hexagonal Ti₂PtAl₃ [P6₃/mmc, no. 194] (+3% isotropic strain within the (0001) plane) was studied in DFT-HSE06, where its density of states within about 0.4 eV of the Fermi energy equals 0.311 states/eV per atom, its DOS spin polarization near EF equals -10.43 % and its largest atomic spin magnetic moment equals 1.074 Bohr magnetons.
Cu4Sn2Te5S [Cm] was studied in rev-vdW-DF2, where its density of states within about 0.4 eV of the Fermi energy equals 0.607 states/eV per atom.
tetragonal spinel ZnV₂O₄ was studied in DFT-PBEsol, where its density of states within about 0.4 eV of the Fermi energy equals 0.620 states/eV per atom and its largest atomic spin magnetic moment equals 1.535 Bohr magnetons. In the lab, ZnV2O4 (I41/amd) shows an ordered moment of 0.65 μB (for V, 1.8 K, neutron powder diffraction).
Within DFT (LDA), orthorhombic AgTiSnS₄ [Imma, no. 74] (-2% uniaxial strain parallel to [001]) is found to have a density of states within about 0.4 eV of the Fermi energy of 0.331 states/eV per atom.
Within DFT-r2SCAN, monoclinic Ag₈In₃ [C2/m, no. 12] ([100], [010] shear strain component = +2.4%) is found to have a density of states within about 0.4 eV of the Fermi energy of 0.267 states/eV per atom, a strain-induced change in total energy of 1.793 meV per atom and a tangential stress of 1.200 GPa.
Within DFT (LDA), cubic Co₃Si [Pm3̄m, no. 221] (magnetic moments reversed on every other (111) plane) is found to have a density of states within about 0.4 eV of the Fermi energy of 1.553 states/eV per atom and a largest atomic spin magnetic moment of 0.000 Bohr magnetons.
trigonal Ti₈Al₄CN₃ [P3̄m1, no. 164] was studied in DFT (LDA), where its density of states within about 0.4 eV of the Fermi energy equals 0.440 states/eV per atom.
trigonal Sr₂AgHgBi₂ [P3m1, no. 156] ((0001) plane strained biaxially by +1.5%, remaining dimensions unchanged) was studied in r²SCAN+rVV10+SOC, where its density of states within about 0.4 eV of the Fermi energy equals 0.240 states/eV per atom.
orthorhombic Co₅Pb [Cmmm, no. 65] (FM spin arrangement) was studied in PBEsol+SOC, where its density of states within about 0.4 eV of the Fermi energy equals 1.229 states/eV per atom, its largest atomic spin magnetic moment equals 1.492 Bohr magnetons and its magnitude of the largest atomic orbital magnetic moment equals 0.083 Bohr magnetons.
Within DFT-PBEsol, Ta3Mn8Cd [P3m1] is found to have a density of states within about 0.4 eV of the Fermi energy of 1.184 states/eV per atom, a DOS spin polarization near EF of 1.92 % and a largest atomic spin magnetic moment of 0.692 Bohr magnetons.
Pt3In2 [P63/mmc] (+1.8% shear strain between [0001] and [11-20]) was studied in DFT-PBEsol, where its density of states within about 0.4 eV of the Fermi energy equals 0.214 states/eV per atom, its strain-induced change in total energy equals 0.832 meV per atom and its tangential stress equals 0.798 GPa.
Within rVV10, monoclinic TaMo₃S₇Se [Cm, no. 8] is found to have a density of states within about 0.4 eV of the Fermi energy of 0.302 states/eV per atom.
rhombohedral Ta₄WSSe₉ [R3m, no. 160] was studied in rVV10, where its density of states within about 0.4 eV of the Fermi energy equals 0.559 states/eV per atom.
Within DFT-HSE06, tetragonal IrMn [P4/mmm, no. 123] is found to have a density of states within about 0.4 eV of the Fermi energy of 0.676 states/eV per atom, a DOS spin polarization near EF of -23.35 % and a largest atomic spin magnetic moment of 4.218 Bohr magnetons.
Within r²SCAN+D3(BJ), trigonal Mo₂V₂STe₇ [P3m1, no. 156] (+0.5% uniaxial strain parallel to [0001]) is found to have a density of states within about 0.4 eV of the Fermi energy of 0.319 states/eV per atom, a DOS spin polarization near EF of 19.70 % and a largest atomic spin magnetic moment of 1.197 Bohr magnetons.
Ba2PrRuO6 [P4/mmm] (P4/mmm order with 67% unlike pairs) was studied in DFT-PBEsol, where its density of states within about 0.4 eV of the Fermi energy equals 0.585 states/eV per atom, its DOS spin polarization near EF equals 12.80 %, its largest atomic spin magnetic moment equals 1.178 Bohr magnetons and its E − E(Fm3̄m ordering) equals 62.92 meV per atom. In the lab, Ba2PrRuO6 (P21/c) shows an ordered moment of 2.2 μB (powder, for Pr, 7 K, neutron diffraction).
Within r²SCAN+D3(BJ), Sb2As2Te3 [Pm] is found to have a density of states within about 0.4 eV of the Fermi energy of 0.164 states/eV per atom.
orthorhombic Ni₈Zn₅HgGe₂ [Cmmm, no. 65] ((001) plane strained biaxially by +2.4%, remaining dimensions unchanged) was studied in DFT-PBEsol, where its density of states within about 0.4 eV of the Fermi energy equals 0.519 states/eV per atom, its strain-induced change in total energy equals 13.91 meV per atom and its mean in-plane stress (negative in compression) equals 7.379 GPa.
Within mBEEF, orthorhombic PdSn₃ [Cmce, no. 64] (+3% isotropic strain within the (100) plane) is found to have a density of states within about 0.4 eV of the Fermi energy of 0.378 states/eV per atom.
Within rev-vdW-DF2, trigonal V₂Pt₃S₄Se₆ [P3m1, no. 156] (+0.75% isotropic strain within the (0001) plane) is found to have a density of states within about 0.4 eV of the Fermi energy of 0.496 states/eV per atom, a DOS spin polarization near EF of 65.95 %, a largest atomic spin magnetic moment of 1.361 Bohr magnetons, a strain-induced change in total energy of 0.913 meV per atom and a mean in-plane stress (negative in compression) of 0.889 GPa.
monoclinic SrPdIn₃Ga [Cm, no. 8] (uniaxial strain ∥ [010]: -1.5%, transverse dimensions constant) was studied in DFT-PBEsol, where its density of states within about 0.4 eV of the Fermi energy equals 0.377 states/eV per atom, its strain-induced change in total energy equals 1.832 meV per atom and its longitudinal stress in uniaxial tension (+) or compression (−) equals -1.730 GPa.
Sr2NiO3I [P4/nmm] was studied in DFT-r2SCAN, where its density of states within about 0.4 eV of the Fermi energy equals 0.427 states/eV per atom, its DOS spin polarization near EF equals 31.29 %, its Voigt–Reuss–Hill shear modulus equals 21.09 GPa, its polycrystalline Young's modulus (Hill) equals 52.61 GPa, its second-order elastic constant C11 equals 107.4 GPa and its second-order elastic constant C12 equals 51.08 GPa.
Within DFT-HSE06, In2Au4SbBi [Cccm] (remark: doubtful) is found to have a density of states within about 0.4 eV of the Fermi energy of 0.367 states/eV per atom.
Within HSE12s, tetragonal FeNi₁₂Ag₃ [P4/mmm, no. 123] (remark: doubtful: the cells may be in different spin or electronic states, so their differences needn't come from the stated change) is found to have a density of states within about 0.4 eV of the Fermi energy of 0.357 states/eV per atom, a DOS spin polarization near EF of -39.91 % and a largest atomic spin magnetic moment of 3.546 Bohr magnetons.